| crystal | space group | functional | remark | result | expt. |
|---|---|---|---|---|---|
| Cs3Bi3Te2SSe3 | Cm | DFT-PBEsol | - | VRH shear modulus G 16.74 GPa; VRH-averaged elastic modulus E 42.63 GPa; Poisson's ratio (Voigt–Reuss–Hill average) 0.274; longitudinal wave speed c_L in a polycrystal 2.946 km s⁻¹; polycrystalline shear wave velocity 1.645 km s⁻¹ | - |
| WTi3C4 | Pmm2 | MACE-MPA-0 (machine-learned potential) | - | VRH shear modulus G 85.23 GPa; VRH-averaged elastic modulus E 232.3 GPa; Poisson's ratio (Voigt–Reuss–Hill average) 0.363; longitudinal wave speed c_L in a polycrystal 7.357 km s⁻¹; polycrystalline shear wave velocity 3.414 km s⁻¹; Debye temperature (elastic) 520.1 K | - |
| Be2CuAlS4 | I-42m | PET-MAD-S 1.6 (machine-learned potential) | - | VRH shear modulus G 47.40 GPa; VRH-averaged elastic modulus E 120.7 GPa; elastic constant C11 126.6 GPa; elastic constant C12 64.60 GPa; elastic constant C13 69.71 GPa; elastic constant C33 135.8 GPa | - |
| Ca3MgCuAg | I4/mmm | PET-OMat-S (machine-learned potential) | - | VRH shear modulus G 14.46 GPa; VRH-averaged elastic modulus E 37.47 GPa; maximum phonon frequency at Γ (simulation cell) 193.7 cm-1; ΔH_mix relative to Ca3MgAg2 (P4/mmm) and Ca3MgCu2 (P4/mmm) 6.116 meV per atom; Poisson's ratio (Voigt–Reuss–Hill average) 0.296; longitudinal wave speed c_L in a polycrystal 3.890 km s⁻¹ | - |
| RbCs4AuP2 | R-3m | PET-MAD-S 1.6+D3(BJ) (machine-learned potential) | - | VRH shear modulus G 5.25 GPa; VRH-averaged elastic modulus E 14.26 GPa; elastic constant C11 32.43 GPa; elastic constant C12 15.94 GPa; elastic constant C13 2.86 GPa; elastic constant C33 43.03 GPa | - |
| Mg2TaCu | I4/mmm | EAM (force field) | - | VRH shear modulus G 30.36 GPa; VRH-averaged elastic modulus E 80.32 GPa; elastic constant C11 122.7 GPa; elastic constant C12 43.88 GPa; elastic constant C13 64.74 GPa; elastic constant C33 89.92 GPa | - |
| YRu2GeP | I4mm | PET-OMat-S (machine-learned potential) | - | VRH shear modulus G 77.14 GPa; VRH-averaged elastic modulus E 197.2 GPa; elastic constant C11 265.3 GPa; elastic constant C12 111.4 GPa; elastic constant C13 92.35 GPa; elastic constant C33 220.4 GPa | - |
| KNaLiAsS4 | I-4 | PET-MAD-S 1.6 (machine-learned potential) | - | VRH shear modulus G 13.67 GPa; VRH-averaged elastic modulus E 35.23 GPa; maximum phonon frequency at Γ (simulation cell) 397.9 cm-1; ΔH_mix relative to KNa2AsS4 (I-42m) and KLi2AsS4 (I-42m) -9.051 meV per atom; Poisson's ratio (Voigt–Reuss–Hill average) 0.288; longitudinal wave speed c_L in a polycrystal 4.406 km s⁻¹ | - |
| SrCaBi2B2S8 | Cm | PET-OMAD-S (machine-learned potential) | doubtful: it relaxed to a cell whose proportions differ from the given one's by over 8% | VRH shear modulus G 13.26 GPa; VRH-averaged elastic modulus E 32.97 GPa; maximum phonon frequency at Γ (simulation cell) 896.4 cm-1; ΔH_mix relative to SrBiBS4 (C2/m) and CaBiBS4 (C2/m) 6.100 meV per atom; Poisson's ratio (Voigt–Reuss–Hill average) 0.243; longitudinal wave speed c_L in a polycrystal 2.984 km s⁻¹ | - |
| InAlS3 | R3m | rev-vdW-DF2 | - | VRH shear modulus G 21.55 GPa; VRH-averaged elastic modulus E 55.12 GPa; elastic constant C11 110.2 GPa; elastic constant C12 37.03 GPa; elastic constant C13 19.45 GPa | - |
| LaBiO2S | P2_1/m | MACE-MPA-0 (machine-learned potential) | - | VRH shear modulus G 21.43 GPa; VRH-averaged elastic modulus E 57.06 GPa; maximum phonon frequency at Γ (simulation cell) 422.8 cm-1; Poisson's ratio (Voigt–Reuss–Hill average) 0.331; longitudinal wave speed c_L in a polycrystal 3.583 km s⁻¹; polycrystalline shear wave velocity 1.800 km s⁻¹ | - |
| Ta2VN3 | P-62c | PET-OMat-S (machine-learned potential) | - | VRH shear modulus G 157.6 GPa; VRH-averaged elastic modulus E 402.8 GPa; elastic constant C11 480.8 GPa; elastic constant C12 228.0 GPa; elastic constant C13 168.9 GPa; elastic constant C33 629.7 GPa | - |
| Ga2SiTe | I-42d | PET-OMAD-S+D3(BJ) (machine-learned potential) | - | VRH shear modulus G 28.21 GPa; VRH-averaged elastic modulus E 73.34 GPa; elastic constant C11 86.03 GPa; elastic constant C12 48.84 GPa; elastic constant C13 48.37 GPa; elastic constant C33 86.51 GPa | - |
| Cd5SeTe4 | Imm2 | PET-OMat-S (machine-learned potential) | - | VRH shear modulus G 13.87 GPa; VRH-averaged elastic modulus E 36.85 GPa; Poisson's ratio (Voigt–Reuss–Hill average) 0.328; longitudinal wave speed c_L in a polycrystal 3.152 km s⁻¹; polycrystalline shear wave velocity 1.593 km s⁻¹; Debye temperature (elastic) 162.6 K | - |
| chalcopyrite CuInSe2 | I-42d | DFT-PBEsol | - | VRH shear modulus G 22.49 GPa; VRH-averaged elastic modulus E 60.29 GPa; elastic constant C11 80.49 GPa; elastic constant C12 53.98 GPa; elastic constant C13 54.11 GPa; elastic constant C33 81.28 GPa | shear modulus = 21.81 GPa (polycrystal, 295 K, from pulse-echo speeds of sound), Young's modulus = 68.8 GPa (chalcopyrite, ultrasound) |
| La3ScO | Pm-3m | PET-OMAD-S (machine-learned potential) | - | VRH shear modulus G 16.22 GPa; VRH-averaged elastic modulus E 44.24 GPa; elastic constant C11 83.01 GPa; elastic constant C12 39.64 GPa; elastic constant C44 13.34 GPa; Poisson's ratio (Voigt–Reuss–Hill average) 0.364 | - |
| Ti2VAu | Ama2 | DFT-PBEsol | - | VRH shear modulus G 90.80 GPa; VRH-averaged elastic modulus E 231.6 GPa; Poisson's ratio (Voigt–Reuss–Hill average) 0.275; longitudinal wave speed c_L in a polycrystal 5.593 km s⁻¹; polycrystalline shear wave velocity 3.115 km s⁻¹; Debye temperature (elastic) 416.5 K | - |
| CuSi2P3 | Imm2 | DFT-PBEsol | - | VRH shear modulus G 56.07 GPa; VRH-averaged elastic modulus E 142.8 GPa; Poisson's ratio (Voigt–Reuss–Hill average) 0.273; longitudinal wave speed c_L in a polycrystal 7.348 km s⁻¹; polycrystalline shear wave velocity 4.107 km s⁻¹; Debye temperature (elastic) 522.3 K | - |
| Ta6C3N | R3 | MACE-MPA-0 (machine-learned potential) | - | VRH shear modulus G 132.1 GPa; VRH-averaged elastic modulus E 346.1 GPa; elastic constant C11 495.2 GPa; elastic constant C12 217.9 GPa; elastic constant C13 213.2 GPa; elastic constant C33 458.7 GPa | - |
| Ca2Au2Ag2Si3Ge | C2 | PET-MAD-S 1.6 (machine-learned potential) | - | VRH shear modulus G 38.28 GPa; VRH-averaged elastic modulus E 99.92 GPa; maximum phonon frequency at Γ (simulation cell) 428.5 cm-1; ΔH_mix relative to CaAuAgGe2 (I-4m2) and CaAuAgSi2 (I-4m2) 0.132 meV per atom; Poisson's ratio (Voigt–Reuss–Hill average) 0.305; longitudinal wave speed c_L in a polycrystal 4.325 km s⁻¹ | - |
| MgSc4Zr | P4/mmm | MACE-MPA-0 (machine-learned potential) | - | VRH shear modulus G 29.05 GPa; VRH-averaged elastic modulus E 72.41 GPa; elastic constant C11 106.1 GPa; elastic constant C12 2.20 GPa; elastic constant C13 39.00 GPa; elastic constant C33 57.45 GPa | - |
| ZnWS4 | P2/c | rVV10 | - | VRH shear modulus G 19.20 GPa; VRH-averaged elastic modulus E 49.37 GPa; maximum phonon frequency at Γ (simulation cell) 432.7 cm-1; Poisson's ratio (Voigt–Reuss–Hill average) 0.286 | - |
| Hf4ZnGa | I422 | PET-MAD-S 1.6 (machine-learned potential) | - | VRH shear modulus G 58.07 GPa; VRH-averaged elastic modulus E 147.1 GPa; elastic constant C11 172.7 GPa; elastic constant C12 82.08 GPa; elastic constant C13 63.78 GPa; elastic constant C33 180.4 GPa | - |
| CaSi2 | P4_332 | DFT-PBEsol | - | VRH shear modulus G 21.38 GPa; VRH-averaged elastic modulus E 58.01 GPa; elastic constant C11 79.25 GPa; elastic constant C12 61.69 GPa; elastic constant C44 38.19 GPa; Poisson's ratio (Voigt–Reuss–Hill average) 0.357 | - |
| Tl2PbI2Cl2 | Cm | SevenNet-0 (machine-learned potential) | - | VRH shear modulus G 2.39 GPa; VRH-averaged elastic modulus E 6.48 GPa; maximum phonon frequency at Γ (simulation cell) 153.7 cm-1; Poisson's ratio (Voigt–Reuss–Hill average) 0.356; longitudinal wave speed c_L in a polycrystal 1.425 km s⁻¹; polycrystalline shear wave velocity 0.674 km s⁻¹ | - |
| Sc7InN8 | P4/mmm | PET-OMAD-S (machine-learned potential) | - | VRH shear modulus G 145.1 GPa; VRH-averaged elastic modulus E 348.7 GPa; elastic constant C11 405.2 GPa; elastic constant C12 82.37 GPa; elastic constant C13 103.7 GPa; elastic constant C33 366.2 GPa | - |
| Y2Zn2AsSbO2 | P4mm | PET-MAD-S 1.6 (machine-learned potential) | - | VRH shear modulus G 29.25 GPa; VRH-averaged elastic modulus E 77.54 GPa; elastic constant C11 154.7 GPa; elastic constant C12 45.52 GPa; elastic constant C13 43.43 GPa; elastic constant C33 104.3 GPa | - |
| Cs3Ag2Cl | P4/mmm | rev-vdW-DF2 | - | VRH shear modulus G 7.90 GPa; VRH-averaged elastic modulus E 19.27 GPa; elastic constant C11 20.42 GPa; elastic constant C12 5.89 GPa; elastic constant C13 6.67 GPa | - |
| CsBiTe2 | R-3m | DFT-PBEsol | - | VRH shear modulus G 14.61 GPa; VRH-averaged elastic modulus E 37.16 GPa; elastic constant C11 46.37 GPa; elastic constant C12 12.69 GPa; elastic constant C13 19.81 GPa | - |
| AgNi2InSb | P3m1 | PET-OMat-S (machine-learned potential) | - | VRH shear modulus G 39.44 GPa; VRH-averaged elastic modulus E 104.8 GPa; elastic constant C11 159.6 GPa; elastic constant C12 93.29 GPa; elastic constant C13 65.27 GPa; elastic constant C33 153.2 GPa | - |
| half-Heusler ZrPdGe | - | SevenNet-0+D3(BJ) (machine-learned potential) | - | VRH shear modulus G 18.01 GPa; VRH-averaged elastic modulus E 51.81 GPa; elastic constant C11 158.5 GPa; elastic constant C12 132.5 GPa; elastic constant C44 22.44 GPa; Poisson's ratio (Voigt–Reuss–Hill average) 0.439 | - |
| CaZnGe | P4/nmm | PET-OMAD-S (machine-learned potential) | - | VRH shear modulus G 36.82 GPa; VRH-averaged elastic modulus E 91.14 GPa; elastic constant C11 106.8 GPa; elastic constant C12 28.10 GPa; elastic constant C13 39.35 GPa; elastic constant C33 93.92 GPa | - |